DFT results

crystal & symmetry & system & functional & remark & mean atomic volume [Å3/atom] & experiment \\
\hline
Ce2Se2BrCl & P-4m2 & 1 + 1 superlattice & r2SCAN & - & 25.8 & - \\
orthorhombic MoIrCo$_{2}$ & No. 40 & - & r2SCAN & - & 12.7 & - \\
orthorhombic LaAsTe & No. 62 & - & MS-PBEl & - & 28.9 & volume = 28.05 Å³/atom (153 K, diffraction) \\
zeta-Nb$_{4}$C$_{3}$ & - & - & PBEsol & - & 12.2 & - \\
VPt & P4/mmm & - & LDA & - & 13.5 & volume = 14.08 Å³/atom (diffraction) \\
orthorhombic Zr$_{2}$Al & No. 63 & - & PET-MAD-S 1.6 (machine-learned potential) & - & 20.6 & - \\
CoPdSi2 & Pmn21 & 2 + 2 superlattice & r2SCAN & - & 13.1 & - \\
trigonal ZrNiCuAl & No. 164 & - & r²SCAN+rVV10 & - & 14.8 & - \\
orthorhombic RuC$_{2}$ & No. 59 & - & TM & doubtful: it relaxed to a cell whose proportions differ from the given one's by over 8% & 8.9 & - \\
orthorhombic gallium(III) selenide & - & - & r2SCAN & - & 25.3 & Ga2Se3 (Cc): volume = 24.56 Å³/atom (diffraction) \\
HfFeZn4 & F-43m & - & HSE06 & - & 14.2 & - \\
orthorhombic MnPd$_{2}$Ge & No. 63 & - & PBEsol & - & 14.8 & - \\
monoclinic AlInGa2As4 & #7 & (2,2) superlattice & HSE06 & - & 24.2 & - \\
La2Pd2Cu & Cmmm & - & PBEsol & - & 22.3 & - \\
orthorhombic Y$_{6}$ZnCdN$_{2}$ & No. 51 & superlattice with a 2 + 2 repeat & r2SCAN & - & 21.7 & - \\
CuIn2AsS2 & I-4m2 & - & r2SCAN & - & 23.5 & - \\
NbSe2 & R-3m & - & r²SCAN+D3(BJ) & - & 22.1 & NbSe2 (P-6m2): volume = 21.56 Å³/atom (diffraction) \\
monoclinic Y$_{4}$O & No. 15 & - & PBEsol & - & 27.3 & - \\
TlInSb4 & P6/mmm & 2 + 2 superlattice & PBEsol & - & 27.3 & - \\
MgZn3Hg2S2Se4 & Cm & - & PET-OMAD-S (machine-learned potential) & - & 23.8 & - \\
orthorhombic In$_{2}$BrCl & No. 47 & superlattice with a 3 + 3 repeat & HSE06 & - & 35.7 & - \\
Sn2Ge2SPoTe2 & Cmm2 & 2 + 2 superlattice & r2SCAN & - & 29.7 & - \\
NiAs-type IrSn & - & - & SOGGA & - & 19.0 & volume = 19.05 Å³/atom (diffraction) \\
Cs3CuAgI & Pmma & 2 + 2 superlattice & MACE-MPA-0 (machine-learned potential) & - & 46.5 & - \\
monoclinic barium carbide (BaC$_{2}$) & No. 12 & - & HSE06 & - & 23.3 & - \\
trigonal PdPt$_{2}$NiSiGe & No. 156 & superlattice with a 3 + 3 repeat & r2SCAN & - & 14.6 & - \\
ZrSnS2TeSe & Pc & 2 + 2 superlattice & SevenNet-l3i5 (machine-learned potential) & - & 27.7 & - \\
tetragonal MgLa$_{2}$C$_{2}$ & No. 139 & - & PBEsol & - & 20.6 & - \\
tetragonal Ga$_{3}$P$_{2}$As & No. 119 & - & r2SCAN & - & 21.0 & - \\
K2BrCl & P4/nmm & 2 + 2 superlattice & SCAN+rVV10 & - & 32.5 & - \\
trigonal Ce$_{2}$AgAuGe$_{2}$ & No. 156 & superlattice with a 1 + 1 repeat & PBEsol & - & 21.5 & - \\
monoclinic Y$_{2}$SiGe & No. 12 & superlattice with a 4 + 4 repeat & r2SCAN & - & 22.2 & - \\